Simulation summary

When Al6As4O15 (#20) is calculated with DFT-r2SCAN, the density is 3.63 g/cm³ and the cohesive energy is 5.49 eV/atom. When K8Sr4Hg4BiSb3As4 (#6) is calculated with r2SCAN+rVV10, the volume is 30.8 Å³ per atom. When Cs7Ag4 (#12) (spin-orbit: if heavy) is calculated with DFT-r2SCAN, the logarithmic mean energy of the phonons that couple in r2SCAN, with any correction for spin-orbit coupling is 3.1 meV and the product of λ and the phonons' mean square energy in r2SCAN, with any correction for spin-orbit coupling is 4 meV². We ran r2SCAN+rVV10 on CsRbMgGeTe4 (#23) and found that its volume is 36.2 Å³ per atom. When Tl2Pb2Te3 (R-3m) is calculated with optB86b-vdW, the volume is 34.9 Å³ per atom. We ran DFT-r2SCAN on α-NaSbS2 and found that its formation energy is -0.81 eV per atom. We ran the Bethe-Salpeter equation (on r2SCAN's bands, from G0W0's gap) on Rb3NaEr2(IO3)F9 (#160) (gap: G0W0) (remark: 4f levels left out) and found that its computed photon energy of the first bright exciton (counted from G0W0's gap) is 6.05 eV. Experimentally, IrGe (Pnma) has a volume of 15.37 Å³/atom (diffraction). We ran DFT-r2SCAN on IrGe (#62) and found that its volume is 15.6 Å³ per atom.